* Ga3AlP4 [P-4m2, No. 115]: LAK average volume per atom 21 Å3/atom
* zinc-blende ZnS: DFT-HSE06 average volume per atom 20 Å3/atom; vs measured: volume 19.84 Å³/atom (diffraction)
* BaB2SnO6 [R-3]: PET-MAD-S 1.6 (machine-learned potential) average volume per atom 13 Å3/atom
* HfTi3Zr4N2 [Fmmm, No. 69]: MACE-MPA-0 (machine-learned potential) average volume per atom 17 Å3/atom
* PtAg2Cu [Cmmm, No. 65]: DFT (LDA) average volume per atom 15 Å3/atom
* Fe2CrCSn [P4/mmm, No. 123]: PET-OMat-S (machine-learned potential) average volume per atom 12 Å3/atom
* Co2SiGe2 [P-3m1, No. 164]: DFT-PBEsol average volume per atom 13 Å3/atom
* Mg3Hg2Se5 [R3m, No. 160]: DFT-PBEsol average volume per atom 27 Å3/atom
* In4BSb5 [R3m, No. 160]: DFT-HSE06 average volume per atom 32 Å3/atom
* Cu2ZnIn2Se2S3 [Cm, No. 8]: DFT-r2SCAN average volume per atom 22 Å3/atom
* magnesium cyanamide [P63/mmc, No. 194]: DFT-PBEsol average volume per atom 11 Å3/atom
* Ge5SSe3Te [R3m, No. 160]: DFT-PBEsol average volume per atom 22 Å3/atom
* Hg4S3Te [P3m1, No. 156]: PET-OMAD-S (machine-learned potential) average volume per atom 27 Å3/atom
* HgMgZnS2Se [Pm]: MACE-MPA-0+D3(BJ) (machine-learned potential) average volume per atom 24 Å3/atom
* Ga2Se2Te [I41md, No. 109], uniaxial strain ε = -3% along [001]: DFT-PBEsol average volume per atom 28 Å3/atom; vs measured: unstrained Ga2Se2Te (I41md): volume 28.26 Å³/atom (diffraction)
* calcium peroxide [C2/c, No. 15], uniaxial strain ε = +3% along [010]: WC average volume per atom 12 Å3/atom
* Ta2NbSi2 [P4/mbm]: PET-OMAD-S (machine-learned potential) average volume per atom 15 Å3/atom
* In3GaS4Te2 [Cm, No. 8]: DFT-r2SCAN average volume per atom 30 Å3/atom
* Zr6AuSn [Pm-3]: DFT-HSE06 average volume per atom 21 Å3/atom
* CdZnSeTe [R3m]: DFT (LDA) average volume per atom 27 Å3/atom
* MgNb2Ir3 [P4/mmm, No. 123]: r2SCAN+D3(BJ)-ATM average volume per atom 16 Å3/atom
* wurtzite mercuric sulfide: PET-MAD-S 1.6+D3(BJ) (machine-learned potential) average volume per atom 26 Å3/atom; vs measured: HgS (F-43m): volume 25.05 Å³/atom (diffraction)
* zinc-blende mercuric telluride: DFT-r2SCAN average volume per atom 36 Å3/atom; vs measured: volume 33.50 Å³/atom (diffraction)
* Sr3PN [Cm, No. 8]: PBE0 average volume per atom 28 Å3/atom